Calculated properties

With PBE+D3(BJ), we obtain for TiSeTe in #6 a N(E) within ~0.4 eV of EF of 0.456 states/eV per atom.

Calculations on Al2B4N5Sb in #38 with revPBE yield a N(E) within ~0.4 eV of EF of 0.156 states/eV per atom.

With DFT-PBE, we obtain for Sn4C9Si3 in #156 (at a pressure of 8 GPa) a N(E) within ~0.4 eV of EF of 0.172 states/eV per atom.

With DFT-PBEsol, we obtain for MnTi2O4 in Fd-3m a N(E) within ~0.4 eV of EF of 0.518 states/eV per atom, a degree of spin polarisation around EF of -33.94 % and a max. atomic spin moment ms of 4.076 μB.

With DFT-PBEsol, we obtain for Ti2CN in #156 a N(E) within ~0.4 eV of EF of 0.310 states/eV per atom.

With DFT-PBE, we obtain for Hf2ZrNbO8 in #25 ((001)-plane biaxial strain: +1.6%, cell clamped out of plane) (remark: doubtful) a N(E) within ~0.4 eV of EF of 0.300 states/eV per atom.

With rev-vdW-DF2, we obtain for Ru2IrNiSi8 in #10 ((001) plane strained biaxially by +1%) a N(E) within ~0.4 eV of EF of 0.430 states/eV per atom.

Calculations on Ti4CoNi3Si4 in Pm with DFT-r2SCAN yield a N(E) within ~0.4 eV of EF of 0.604 states/eV per atom.

Calculations on TaMoSe3Te in #156 with DFT (LDA) yield a N(E) within ~0.4 eV of EF of 0.416 states/eV per atom and a max. atomic spin moment ms of 0.000 μB.

Calculations on FeCuIr4Se8 in #216 with DFT-PBEsol (remark: not the ground state) yield a N(E) within ~0.4 eV of EF of 0.490 states/eV per atom, a degree of spin polarisation around EF of -16.82 % and a max. atomic spin moment ms of 2.941 μB.

Calculations on ZrCo6Ge3Si3 in P-6m2 (at 3 GPa) with DFT-PBEsol yield a N(E) within ~0.4 eV of EF of 0.656 states/eV per atom.

With DFT (LDA), we obtain for TaNbW2O8 in Cmmm a N(E) within ~0.4 eV of EF of 0.370 states/eV per atom.

With PBE+SOC, we obtain for Cd3S2Se in #10 ((001) plane strained biaxially by -0.8%) a N(E) within ~0.4 eV of EF of 0.084 states/eV per atom.

Calculations on NbWMo2S8 in #8 with GFN1-xTB (tight binding) (remark: doubtful: the average over energy may be far from the value at the Fermi level itself, and can even change the other way) yield a N(E) within ~0.4 eV of EF of 0.362 states/eV per atom.

Calculations on HfTi6N7 in #139 ((001)-plane biaxial strain: +2%, cell clamped out of plane) with DFT-PBEsol yield a N(E) within ~0.4 eV of EF of 0.425 states/eV per atom, a strain energy per atom of 16.74 meV atom⁻¹ and a mean biaxial stress (tension positive) of 13.20 GPa.

Calculations on TaTi2C3 in #187 with DFT-r2SCAN yield a N(E) within ~0.4 eV of EF of 0.248 states/eV per atom.

Calculations on TaNb2WC2 in #156 ((0001) plane strained biaxially by -2%) with vdW-DF yield a N(E) within ~0.4 eV of EF of 0.395 states/eV per atom.

Calculations on MoSn3S8 in #166 ((0001)-plane biaxial strain: +2.4%, cell clamped out of plane) with DFT-PBE yield a N(E) within ~0.4 eV of EF of 0.493 states/eV per atom, a strain energy per atom of 5.875 meV atom⁻¹ and a mean biaxial stress (tension positive) of 1.660 GPa.

With DFT-r2SCAN, we obtain for Co in #225 (spins antiparallel between neighbouring (001) planes) a N(E) within ~0.4 eV of EF of 1.781 states/eV per atom and a max. atomic spin moment ms of 1.250 μB. When Co (cubic close-packed (fcc), nanocrystalline, Fm-3m) is measured, the ordered moment is 1.8 μB (film, 21.6 nm, for Co, 300 K, SQUID magnetometry).

With vdW-DF-cx, we obtain for WTi3O8 in P2/m (+0.75% shear strain between [010] and [001]) (remark: doubtful) a N(E) within ~0.4 eV of EF of 0.398 states/eV per atom.

Calculations on WCrO6 in #103 (at a pressure of 2.5 GPa) with DFT-PBEsol (remark: doubtful) yield a N(E) within ~0.4 eV of EF of 0.091 states/eV per atom.

Calculations on Sn4SSeTe6 in #6 (constrained to the Mo4SSeTe6 lattice) with WC yield a N(E) within ~0.4 eV of EF of 0.526 states/eV per atom.

Calculations on MoWFe2Ga4Ge4 in I-42m with DFT-PBE yield a N(E) within ~0.4 eV of EF of 0.546 states/eV per atom, a degree of spin polarisation around EF of -23.68 % and a max. atomic spin moment ms of 1.704 μB.

Calculations on Mo2Si5C7 in #160 (at a pressure of 2 GPa) with DFT-PBE yield a N(E) within ~0.4 eV of EF of 0.264 states/eV per atom.